W2Ta2Ge3Si5 in Pm by optB88-vdW -> D(E) averaged from about 0.4 eV below to about 0.4 eV above EF 0.274 states/eV per atom
CrMnNi2As2 in P-62m, +1.5% biaxial strain in the (0001) plane by DFT (PBEsol) -> D(E) averaged from about 0.4 eV below to about 0.4 eV above EF 0.634 states/eV per atom, degree of spin polarisation around EF -11.78 %, maximum site-projected spin moment 2.993 Bohr magnetons, total energy per atom referenced to zero strain 3.683 meV per atom, average in-plane stress (σxx + σyy)/2 (tensile > 0) 3.168 GPa
SnSi2 in P3m1 by MS2 -> D(E) averaged from about 0.4 eV below to about 0.4 eV above EF 0.056 states/eV per atom
Ti3NiSi8 in Pm-3m by vdW-DF-C09 -> D(E) averaged from about 0.4 eV below to about 0.4 eV above EF 0.646 states/eV per atom
TaNSe in P21/c, +1.6% uniaxial strain along [010], other dimensions held by DFT (PBEsol) -> D(E) averaged from about 0.4 eV below to about 0.4 eV above EF 0.143 states/eV per atom, total energy per atom referenced to zero strain 3.870 meV per atom, σ (uniaxial, tension positive) 5.410 GPa
ferberite (FeWO4) in P2/c by BLYP -> D(E) averaged from about 0.4 eV below to about 0.4 eV above EF 0.476 states/eV per atom, degree of spin polarisation around EF -99.87 %, maximum site-projected spin moment 3.557 Bohr magnetons; vs observed: ordered moment = 4.75 μB (for Fe, at 30 K, by neutron diffraction, on a powder)
Chevrel phase Mo6CaS8, +1.6% uniaxial strain along [0001] by revTPSS (remark: doubtful) -> D(E) averaged from about 0.4 eV below to about 0.4 eV above EF 0.448 states/eV per atom
TiMo3S8 in P-6m2 by r2SCAN+D3(BJ) (remark: doubtful: the average over energy may be far from the value at the Fermi level itself, and can even change the other way) -> D(E) averaged from about 0.4 eV below to about 0.4 eV above EF 0.114 states/eV per atom